Crystal; Symmetry; Method; Mean atomic volume [Å^3/atom]; experimental value
ThZnN2; No. 62; DFT-r2SCAN; 14; -
Rb2PdGeO4; P42/n; DFT-r2SCAN; 21; -
KO2; Immm; DFT-r2SCAN; 17; KO2 (I4/mmm): volume 18.16 Å³/atom (diffraction)
Ba7Bi3O2; I4/mmm; r²SCAN+rVV10; 35; -
Ga2SbAs; No. 26; DFT-r2SCAN; 26; -
V3NbO10; No. 115; r²SCAN+rVV10; 13; -
Sc2V3O8; P-1; r²SCAN+U; 11; -
Ta15AuAg16O48; No. 148; r²SCANh; 12; -
Ni2LiSi4; No. 166; DFT-r2SCAN; 14; -
Li6Ti12Cu2B32Br; R-3m; DFT-r2SCAN; 10; -
KBiS2; C2/m; DFT-r2SCAN; 27; KBiS2 (R-3m): volume 27.18 Å³/atom (293 K, diffraction)
Pt7Ni3B; No. 156; DFT-r2SCAN; 14; -
Al3YTe6; No. 10; r²SCAN+rVV10; 33; -
Sr7Ag7CuCd(AsO4)8; Cm; r²SCANh; 15; -
Cu2CdTiS4; P-42m; DFT-r2SCAN; 21; -
LiMgHf2HgB7; P-3m1; DFT-r2SCAN; 11; -
CaNaHO; No. 129; r²SCAN+rVV10; 14; -
ReTi15La16Ge16; No. 121; DFT-PBEsol; 22; -
Ti4Hf2GaBiO16; No. 3; r²SCAN+rVV10; 11; -
Ir2SnAs4Te; Pnnm; DFT-r2SCAN; 22; -
Ta2Ni4Ir3Al6; R3m; DFT-r2SCAN; 14; -
MnRuTe4; P2/m; DFT-r2SCAN; 25; -
Al8Li3FrSb4Te8; No. 1; r²SCAN+D4; 31; -
TiTl4S4; No. 215; r²SCAN+rVV10; 28; -
Mo8Na3N12; No. 12; DFT-r2SCAN; 11; -
SrHfN2; P4/nmm; DFT-r2SCAN; 17; -
Hf2N2Te; P-3m1; r²SCAN+rVV10; 16; -
RhNb; No. 51; DFT-r2SCAN; 16; RhNb (P4/mmm): volume 15.38 Å³/atom (diffraction)
CuNdGe; No. 194; DFT-r2SCAN; 21; -
Ba3HgMn4S8O32; No. 1; r²SCAN+U; 14; -
TaW10Mo3As; P4/nmm; DFT-r2SCAN; 16; -
ilmenite-type ZnGeO3; No. 148; r²SCAN+rVV10; 10; -